Computed values

monoclinic magnesium tungstate; vdW-DF3-opt2 (remark: without LO-TO splitting); highest Γ-point phonon frequency: 898 cm^-1 [experiment: highest zone-centre phonon = 916.8 cm⁻¹ (wolframite, 298 K, highest Raman-active mode, Ag; infrared modes not listed, Raman spectroscopy)]
beta-FeSe (P4/nmm); PBE0; Debye temperature: 152 K [experiment: Debye temperature = 210 K (calorimetric, specific heat)]
rock-salt sodium bromide (Fm-3m, cubic); rev-vdW-DF2; calculated bandgap: 4.07 eV [experiment: band gap = 7.5 eV (NaCl structure)]
FeOCl (Pmmn), on the r2SCAN+U+rVV10 structure; HLE17; calculated bandgap: 1.47 eV [experiment: band gap = 1.9 eV]
lithium nitrate (#167); r2SCAN+D3; lattice parameter a: 4.653 Å; length of lattice vector c: 14.818 Å [experiment: a = 4.692, c = 15.22 Å]
α-titanium; r2SCAN+D3; lattice parameter a: 2.913 Å; length of lattice vector c: 4.601 Å [experiment: a = 2.95, c = 4.684 Å (hcp, 298 K, average of several determinations)]
K2SiO3 (P21/c); optB88-vdW; enthalpy of formation: -2.54 eV per atom [experiment: K2SiO3 (phase not stated): formation enthalpy = -1548.1 kJ/mol (single crystal, 298.15 K, HF solution calorimetry)]
beta-Ga2O3 (C2/m); RPBE; mean atomic volume: 11.3 Å³/atom [experiment: volume = 10.44 Å³/atom (273 K, diffraction)]
cubic europium(II) fluoride; optB88-vdW; isotropic shear modulus: 30.3 GPa; isotropic modulus of elasticity E: 79.9 GPa; isotropic Poisson ratio ν: 0.319; elastic constant C<sub>11</sub>: 117 GPa; elastic constant C<sub>12</sub>: 52.1 GPa; elastic constant C<sub>13</sub>: 52.1 GPa [experiment: shear modulus = 30.79 GPa (fluorite, single crystal, 300 K, Hill average of single-crystal constants, ultrasonic pulse), Poisson's ratio = 0.294 (fluorite, 300 K, Hill average, ultrasonic pulse), C11 = 121.6 GPa (fluorite, single crystal, 77 K, ultrasonic), C12 = 50.1 GPa (fluorite, single crystal, 77 K, ultrasonic)]
rock-salt zirconium carbide (Fm-3m, cubic); r2SCAN+rVV10; compression modulus: 234 GPa [experiment: bulk modulus = 214.2 GPa (NaCl type (B1), 298 K, sample density 6.118 g/cm3)]
strontium tetraborate (SrB<sub>4</sub>O<sub>7</sub>) (Pmn2<sub>1</sub>, orthorhombic); DFT (r2SCAN); cohesion energy: 6.69 eV per atom
CaZn2P2 (P-3m1); HSEsol; mean atomic volume: 18.7 Å³/atom [experiment: volume = 19.31 Å³/atom (diffraction)]
NbMn2 (P63/mmc); vdW-DF-cx; mean atomic volume: 12.8 Å³/atom
3R-copper aluminum oxide; r2SCAN0; enthalpy of formation: -2.38 eV per atom
manganese(II,III) oxide (Mn<sub>3</sub>O<sub>4</sub>) (I4<sub>1</sub>/amd, tetragonal); r2SCAN+U, harmonic (remark: without LO-TO splitting); highest Γ-point phonon frequency: 642 cm^-1 [experiment: highest zone-centre phonon = 660 cm⁻¹ (tetragonal spinel, single crystal, 300 K, Raman scattering)]
bixbyite indium oxide (Ia-3, cubic); B3LYP; isotropic shear modulus: 64.4 GPa; isotropic modulus of elasticity E: 170 GPa; isotropic Poisson ratio ν: 0.321; elastic constant C<sub>11</sub>: 246 GPa; elastic constant C<sub>12</sub>: 114 GPa; elastic constant C<sub>13</sub>: 114 GPa [experiment: In2O3 (phase not stated): Young's modulus = 160.03 GPa (film, 298 K, crystallised by plasma bombardment at -800 V bias, on glass, 30 nm indentation depth, nanoindentation)]
ThO2 (Fm-3m); optB88-vdW; isotropic shear modulus: 89.8 GPa; isotropic modulus of elasticity E: 233 GPa; isotropic Poisson ratio ν: 0.299; elastic constant C<sub>11</sub>: 355 GPa; elastic constant C<sub>12</sub>: 112 GPa; elastic constant C<sub>13</sub>: 112 GPa [experiment: shear modulus = 94.2 GPa (thorianite, fluorite type), Young's modulus = 238 GPa (298 K), Poisson's ratio = 0.28 (cubic), C11 = 367 GPa (cubic, single crystal, 298 K), C12 = 106 GPa (cubic, single crystal, 298 K)]
greenockite (cadmium sulfide); revTPSS; elastic constant C<sub>33</sub>: 82.0 GPa; elastic constant C<sub>44</sub>: 13.4 GPa; elastic constant C<sub>66</sub>: 14.5 GPa [experiment: C33 = 91.83 GPa (wurtzite, single crystal, 300 K, adiabatic), C44 = 14.58 GPa (B4 (α-ZnS type), 300 K), C66 = 16.3 GPa]
CsTmCdTe<sub>3</sub> (Cmcm, orthorhombic); hybrid DFT (HSE06); lattice parameter a: 4.496 Å; length of lattice vector b: 17.239 Å; length of lattice vector c: 11.763 Å [experiment: a = 4.457, b = 16.824, c = 11.696 Å (293 K, diffraction, on the paper's own axes)]
cubic perovskite cesium calcium chloride, on the r2SCAN+rVV10 structure; CAM-B3LYP; calculated E<sub>g</sub> (direct): 9.99 eV
Ba<sub>2</sub>Cu<sub>3</sub>O<sub>4</sub>Cl<sub>2</sub> (I4/mmm, tetragonal); BEEF-vdW; lattice parameter a: 5.591 Å; length of lattice vector c: 14.465 Å [experiment: a = 5.517, c = 13.808 Å (diffraction)]
rhombohedral bismuth selenide (R-3m, rhombohedral); LAK; compression modulus: 27 GPa [experiment: bulk modulus = 53 GPa (rhombohedral tetradymite, 300 K, high-pressure powder XRD)]
rubidium hexafluorozirconate (Rb<sub>2</sub>ZrF<sub>6</sub>) (P-3m1, trigonal); PBE0; maximum Gamma-point phonon wavenumber with the LO-TO correction: 579 cm^-1
CsBi<sub>3</sub>Se<sub>5</sub> (Pnma, orthorhombic); RPBE; lattice parameter a: 23.932 Å; length of lattice vector b: 4.289 Å; length of lattice vector c: 12.754 Å [experiment: a = 22.74, b = 4.171, c = 12.472 Å (293 K, diffraction, on the paper's own axes)]
scheelite-type strontium molybdate (I4<sub>1</sub>/a, tetragonal), on the r2SCAN structure; PBE0; calculated E<sub>g</sub> (direct): 6.02 eV
ZrCl3 (P63/mcm); PBE0; enthalpy of formation: -1.96 eV per atom [experiment: ZrCl3 (trigonal, P-3m1): formation enthalpy = -714.2 kJ/mol (298 K)]
CsCl-type ammonium chloride (P-43m, cubic); vdW-DF-cx; mean atomic volume: 9.2 Å³/atom
C15 LaRh<sub>2</sub>; DFT (r2SCAN); mean atomic volume: 18.7 Å³/atom [experiment: volume = 18.49 Å³/atom (diffraction)]
BiCuOSe (P4/nmm); BEEF-vdW; compression modulus: 70 GPa [experiment: bulk modulus = 83 GPa (powder, synchrotron XRD in diamond anvil cell)]
CsIO3 (R3m); r2SCAN+D4; calculated E<sub>g</sub> (direct): 3.44 eV [experiment: band gap = 4.2 eV (powder)]
cesium arsenide (Cs<sub>3</sub>As) (P6<sub>3</sub>cm, hexagonal); rVV10; enthalpy of formation: -0.38 eV per atom
orthorhombic zinc monoantimonide (Pbca, orthorhombic); DFT (r2SCAN); cohesion energy: 2.07 eV per atom